Calculated properties

* Ge2MoSi2W (Amm2): PET-OMAD-S (machine-learned potential) volume per atom 14.1 Å3/atom
* Al2B2N3P (Pmm2): MS2 volume per atom 9.5 Å3/atom
* CdAlTlTe4 (I-4): PBE volume per atom 35.4 Å3/atom
* WMoSSe3 (P3m1), -1.5% biaxial strain in the (0001) plane: GFN1-xTB (tight binding) volume per atom 18.3 Å3/atom
* K4P2Zn (R-3m), (0001) plane strained biaxially by +4.5%: PBEsol volume per atom 35.8 Å3/atom [observed: unstrained K4P2Zn (R-3m): volume = 34.53 Å³/atom (diffraction)]
* SnGeSbGaSe5 (P3m1): rVV10 volume per atom 25.7 Å3/atom
* beta-F2Pb, (001) plane strained biaxially by +2.4%: PET-OMAD-S (machine-learned potential) volume per atom 17.5 Å3/atom [observed: unstrained F2Pb (Fm-3m): volume = 17.46 Å³/atom (diffraction)]
* O6Si2Zr (C222): BLYP volume per atom 17.8 Å3/atom
* alpha-Si3Ta5 (I4/mcm): r2SCAN volume per atom 15.8 Å3/atom [observed: volume = 15.44 Å³/atom (diffraction)]
* ZnCl2 (P-3m1): rev-vdW-DF2 volume per atom 21.2 Å3/atom [observed: ZnCl2 (P21/c): volume = 25.33 Å³/atom (diffraction)]
* Ba2LaCu3O7 (Pmmm): PBEsol volume per atom 13.5 Å3/atom
* SrCaRuO4 (I4mm): PBE volume per atom 13.3 Å3/atom
* Cd2Pb2Se5Sn (R3m): PET-OMAD-S (machine-learned potential) volume per atom 25.4 Å3/atom
* diamond cubic Si: Tersoff (force field) volume per atom 20.0 Å3/atom [observed: volume = 20.02 Å³/atom (298 K, diffraction)]
* MgO3Si (R32): MACE-MPA-0 (machine-learned potential) volume per atom 8.9 Å3/atom [observed: MgO3Si (Pbca): volume = 10.40 Å³/atom (diffraction)]
* AsGa2P (P3m1), (10-10) plane strained biaxially by -3%: PBE+D3 volume per atom 21.4 Å3/atom
* Al6Ni2PtRh3 (P4mm), (001) plane strained biaxially by -2.25%: r2SCAN volume per atom 12.8 Å3/atom
* CIn2Te (R-3m), at 0.5 GPa: PET-OMAD-S (machine-learned potential) volume per atom 19.8 Å3/atom
* Pb2W (P6422): SevenNet-0 (machine-learned potential) (remark: doubtful: it relaxed to a cell whose proportions differ from the given one's by over 8%) volume per atom 24.5 Å3/atom
* CdMgO3Zn (Imm2): PBE volume per atom 13.7 Å3/atom
* Li6F5Br (P2/m), at 4 GPa: PET-OMAD-S (machine-learned potential) volume per atom 9.9 Å3/atom
* BiO6Sr2Ta (P4/mmm): PBEsol volume per atom 15.2 Å3/atom
* Ir2Pt2GeSi3 (Pm): PET-OMAD-S (machine-learned potential) volume per atom 14.8 Å3/atom
* MgZnSn2O6 (Pm), +1.5% uniaxial strain along [010]: PBEsol volume per atom 11.8 Å3/atom